## isokite (CaMgPO4F)
r2SCAN results
V/N: 11.3 Å^3/atom

## TaTl3Se4 (space group I-43m)
vdW-DF-cx results
calculated band-gap energy: 2.04 eV

## Co2P (space group Fm-3m)
PBE results
net magnetic moment μ: 0.00 μB per atom

## BeCo2Zr2Si (space group Pmc21)
r2SCAN results
net magnetic moment μ: 0.01 μB per atom

## Mo2KCl4F3 (space group C2)
r2SCAN results
net magnetic moment μ: 0.00 μB per atom

## Cu7S6 (space group R-3m)
r2SCAN results
net magnetic moment μ: 0.00 μB per atom

## Ag2SiS3 (space group Cmc21)
r2SCANh results
formation energy: -0.49 eV/atom

## InNb2B2 (space group P4/mbm)
r2SCAN results
modulus of rigidity: 86 GPa
E: 225 GPa

## MnSe2O5 (space group C2/c)
r2SCAN+U fit to orders, Monte Carlo results
Néel point from a spin-model fit to magnetic orders: 7 K

## brannerite-type V2ZnO6
r2SCAN+U results
calculated Eg^dir: 2.68 eV
expt.: smallest direct gap 2.6 eV (powder, diffuse reflectance)

## PdCoK2F6 (space group P4/mmm)
r2SCAN+U results
V/N: 14.5 Å^3/atom

## NaTiOF3 (space group Cc)
r2SCAN results
formation energy: -3.38 eV/atom

## Cs5Au7As4 (space group P-3m1)
r2SCAN results
V/N: 35.2 Å^3/atom

## corundum-type In2S3
r2SCAN results
D_calc: 4.85 g/cm³
E_compound − E_competing phases: 21 meV/atom
E_coh: 3.48 eV/atom
expt.: In2S3 (I41/amd): cohesive energy 3.45 eV per atom (heats of formation); In2S3 (β, I41/amd): density 4.63 g/cm³ (300 K)

## MnNH3S (space group P21/m)
r2SCAN results
V/N: 13.6 Å^3/atom

## U3Sb4Te2 (space group Immm)
PBE results
V/N: 29.5 Å^3/atom